Boltzmann equation in r2SCAN run on Ce2NOSb (Cmme, #67), temperature: 300 finished: mean lattice thermal conductivity at 300 K by the Boltzmann equation in r2SCAN = 6.87 W/(m K)
HSE06, of the electrons alone, at long wavelengths run on CuLiO6Ta2 (R3, #146) finished: birefringence = 0.015, refractive index = 2.240
DFT-r2SCAN run on Na2Te2Zn (Ibam, #72) finished: electronic permittivity = 5.52
derived from G₀W₀@r2SCAN run on SeTe (P1, #1) finished: calculated band gap by G0W0 = 1.02 eV [experimental value: Se0.5Te0.5 (alloy, P3121): optical gap = 0.75 eV (approximate, nominal composition, optical absorption)]
r2SCAN+rVV10 run on O8SeTe3 (P2_1, #4) finished: volume = 14.3 Å³ per atom [experimental value: O8SeTe3 (P-1): volume = 14.64 Å³/atom (diffraction)]
DFT-PBEsol run on In4PSi (P-3m1, #164) finished: formation energy = -0.02 eV per atom
DFT-r2SCAN run on Ca2N4SiTh (I-42d, #122) finished: volume = 13.5 Å³ per atom
r2SCAN+rVV10 run on BeBiF5 (P1, #1) finished: calculated least direct gap = 5.69 eV
DFT-r2SCAN run on CuN3Ti4 (P6_3/mmc, #194) finished: root-mean-square Fermi velocity = 3.55 10⁵ m/s
DFT-r2SCAN run on langbeinite-type Cs2Mg2O12W3 finished: density = 5.41 g/cm³, energy above competing phases = -2 meV/atom, cohesive energy = 5.86 eV/atom
Boltzmann equation in PET-MAD, on a structure that the potential relaxed and DFT didn't run on BiO4Rb3 (R3c, #161), temperature: 300 finished: mean lattice thermal conductivity at 300 K by the Boltzmann equation in a learned potential = 0.85 W/(m K), lattice thermal conductivity in its best direction at 300 K by the Boltzmann equation in a learned potential = 0.86 W/(m K), lattice thermal conductivity in its worst direction at 300 K by the Boltzmann equation in a learned potential = 0.84 W/(m K), ratio of the best direction's lattice thermal conductivity to the worst's at 300 K by the Boltzmann equation in a learned potential = 1.03, mean lattice thermal conductivity with one isotope of each element at 300 K by the Boltzmann equation in a learned potential = 0.86 W/(m K), mean width of the phonons, as a share of their frequency, at 300 K by the Boltzmann equation in a learned potential = 7.7 %
DFT-r2SCAN run on PdPbSb (F-43m) finished: volume = 24.8 Å³ per atom
DFT-r2SCAN run on AgRhGeO4 (Pnma) finished: net magnetic moment = 0.00 μB per atom
r2SCAN, from the optical spectrum run on HgLi2Mg (F-43m, #216) finished: plasma energy of the free electrons = 7.12 eV
DFT-r2SCAN run on S2SeTl2 (Imm2, #44) finished: electronic permittivity = 8.43, lowest optical vibration at Γ = -50 cm⁻¹, highest vibration at Γ, with the longitudinal shift = 359 cm⁻¹
DFT-HSE06 run on Ge2SSe (R3m, #160) finished: calculated least direct gap = 0.64 eV [experimental value: Ge2SSe (alloy, Pnma): smallest direct gap = 1.38 eV (polarised absorption and photoreflectance)]